Simulation summary

SnSi4C5 (R3m); GGA-PBE; theoretical band gap Eg: 1.06 eV
ordered HfSn0.5Ge0.5O4 (Immm), under 10 GPa pressure; HSE06@PBE; theoretical band gap Eg: 4.10 eV
zinc-blende Si0.5Ge0.5; HSE06; theoretical band gap Eg: 1.12 eV; vs lab value: Si0.5Ge0.5 (alloy, amorphous): optical gap = 1.43 eV (film, hydrogenated a-Si,Ge:H, about 50 at.% Ge, magnetron sputtered, Tauc plot)
alpha-cristobalite GeO2, biaxially strained by -1.6% in the (110) plane; HSE06@PBE; theoretical band gap Eg: 5.29 eV; vs lab value: unstrained GeO2 (rutile, P42/mnm): band gap = 4.6 eV
zinc-blende ZnS, biaxially strained by -3.6% in the (001) plane; GW (G0W0 from LDA); theoretical band gap Eg: 3.40 eV; vs lab value: unstrained ZnS (zincblende, F-43m): band gap = 3.8 eV (direct)
WTiS2Se2 (P3m1), at 6 GPa; GGA-PBE; theoretical band gap Eg: 0.00 eV
rock-salt CaTe (Fm-3m); GGA-PBE; theoretical band gap Eg: 1.59 eV; vs lab value: optical gap = 4.1 eV
WSnS4 (P2/m); r²SCAN; theoretical band gap Eg: 0.00 eV
Li2CaSiO4 (I-42m), at 5 GPa; HSE06@PBE; theoretical band gap Eg: 7.59 eV
2H-SnS2, biaxially strained by +1.2% in the (0001) plane; GW (G0W0 from PBE); theoretical band gap Eg: 1.90 eV; vs lab value: unstrained SnS2 (berndtite, P-3m1): band gap = 2.1 eV
NiNa2As2 (Cmcm); r²SCAN; theoretical band gap Eg: 0.00 eV
PbZrS3 (P4mm); GW (G0W0 from LDA); theoretical band gap Eg: 2.13 eV